Computed values

[PBEsol+D3(BJ)-ATM] CuAl in P-6m2, #187, (0001) biaxial strain, ε∥ = +2.4%, ε⊥ = 0 (remark: without LO-TO splitting): highest phonon wavenumber at q = 0 (without LO–TO splitting) = 312 cm-1
[PET-OMat-S+D3(BJ) (machine-learned potential)] MoWS2Se2 in P-6m2, #187, (0001) biaxial strain, ε∥ = +3%, ε⊥ = 0 (remark: without LO-TO splitting): highest phonon wavenumber at q = 0 (without LO–TO splitting) = 438 cm-1
[PBEsol] AgAlTe2 in P-3m1, -1.5% biaxial strain in the (0001) plane (remark: without LO-TO splitting): highest phonon wavenumber at q = 0 (without LO–TO splitting) = 282 cm-1
[vdW-DF-cx] RbCsFCl in P4mm, #99 (remark: without LO-TO splitting): highest phonon wavenumber at q = 0 (without LO–TO splitting) = 173 cm-1
[GFN1-xTB (tight binding)] CuPt-ordered InGaP2 in R3m, at 1.5 GPa (remark: without LO-TO splitting): highest phonon wavenumber at q = 0 (without LO–TO splitting) = 354 cm-1; vs measured: InGaP2 (alloy, F-43m) at ambient pressure: highest zone-centre phonon = 372 cm⁻¹ (infrared transmission)
[PET-OMAD-S (machine-learned potential)] ZnMgO2 in Cmmm, #65, -1.6% (001) biaxial strain (remark: without LO-TO splitting): highest phonon wavenumber at q = 0 (without LO–TO splitting) = 603 cm-1
[PET-OMat-S (machine-learned potential)] GaP, +1% axial strain in the [110] direction (remark: without LO-TO splitting): highest phonon wavenumber at q = 0 (without LO–TO splitting) = 345 cm-1; vs measured: unstrained GaP (zinc blende, F-43m): highest zone-centre phonon = 367 cm⁻¹ (Raman spectroscopy)
[PBE] PbGeMoO6 in P312, #149 (remark: without LO-TO splitting): highest phonon wavenumber at q = 0 (without LO–TO splitting) = 721 cm-1